{"formula": "Bi2SeTe2", "case": "sheet, parallel bilayer, Te-on-Te stacking", "xc": "r²SCAN+D3(BJ)", "remark": "doubtful", "ionization potential [eV]": 5.96}
{"formula": "Li2BrCl", "sg": "R-3m", "case": "4 + 4 superlattice", "xc": "PBE", "cell volume per atom [Å³/atom]": 19.0}
{"formula": "vacancy-ordered double perovskite Rb2SnCl6", "xc": "PET-OMat-S (machine-learned potential)", "cell volume per atom [Å³/atom]": 31.7, "measured": "volume = 28.94 Å³/atom (diffraction)"}
{"formula": "vacancy-ordered double perovskite Cs2WCl6", "xc": "PBE", "cell volume per atom [Å³/atom]": 32.6, "measured": "volume = 29.87 Å³/atom (293 K, diffraction)"}
{"formula": "RbAuTe", "sg": "Pmma", "xc": "PBEsol", "ΔH_f [eV per atom]": -0.62}
{"formula": "GaAlCO", "sg": "P3m1", "xc": "MACE-MPA-0 (machine-learned potential)", "ΔH_f [eV per atom]": -0.80}
{"formula": "CdHgS2", "sg": "P3m1", "xc": "Stillinger-Weber (force field)", "cell volume per atom [Å³/atom]": 25.0}
{"formula": "BiSbSe3", "case": "sheet, parallel bilayer, Se-on-Se stacking", "xc": "PBE+D3(BJ)", "a [Å]": 4.060, "mean NN distance [Å]": 2.859, "thickness d from the bottommost to the topmost atom [Å]": 17.43, "center-to-center interlayer distance [Å]": 10.46}
{"formula": "Ga2SeS", "case": "sheet", "xc": "LDA", "remark": "doubtful", "ionization potential [eV]": 6.15}
{"formula": "BN", "case": "sheet, parallel bilayer, N-on-B stacking", "xc": "r²SCAN+rVV10", "remark": "doubtful", "electron affinity χ [eV]": 0.90}
{"formula": "delta-TiN", "xc": "PBE", "volumetric mass density [g/cm^3]": 5.366, "mean NN distance [Å]": 2.123, "a [Å]": 4.247, "average distance between Ti and its 6 nearest neighbours [Å]": 2.123, "measured": "density = 5.43 g/cm³ (face-centred cubic), a = 4.24 Å (rock salt, 300 K)"}
{"formula": "SrCaScReO6", "sg": "F-43m", "case": "(1,1) superlattice", "xc": "PBEsol", "calculated energy gap [eV]": 0.00}